First-principles data

compound  symmetry  system  theory  remark  result  experiment
Na3As-type Li$_{3}$P  -  -  MACE-MPA-0+D3(BJ) (machine-learned potential)  -  lowest optical phonon at the zone centre (negative if imaginary) 132.0 cm⁻¹  -
MoZr2TiSi8  Amm2  -  r²SCAN  -  energy of formation -0.5 eV/atom  -
LaMn4O7Sr  P2_1  -  PBE+U  -  net moment 0.1 μB/atom  -
Sn$_{3}$Si$_{3}$C$_{4}$Ge$_{2}$  P3m1  -  rev-vdW-DF2  -  lattice constant a 3.354 Å; lattice constant c 20.73 Å; density 5.212 g/cm³; mean distance to the nearest neighbour 2.085 Å; shortest distance from C to its first shell of neighbours 1.794 Å; longest distance from C to its first shell of neighbours 2.097 Å  -
PbHgSeTe  R3m  -  r²SCAN  without LO-TO splitting  top optical phonon 131 cm-1  -
GeSi$_{3}$O$_{8}$  C2  (001) plane strained biaxially by +1.6%  WC  -  hole mass (harmonic mean over directions) 2.301 m_e  -
FeCoPd$_{2}$  I-4m2  -  GGA-PBE  -  density of states within about 0.2 eV of the Fermi level 1.062 states/eV per atom; mean Fermi velocity 2.608 10⁵ m/s; spin polarisation near the Fermi level -72.24 %; largest spin moment on one atom 3.000 μB; Drude plasma energy (mean over directions) 5.637 eV; Drude plasma energy (in the basal plane) 5.568 eV  -
rutile NbO$_{2}$  P4$_{2}$/mnm  -  TPSS  -  volume 12 Å³/atom  NbO2 (I41/a): volume 11.69 Å³/atom (diffraction)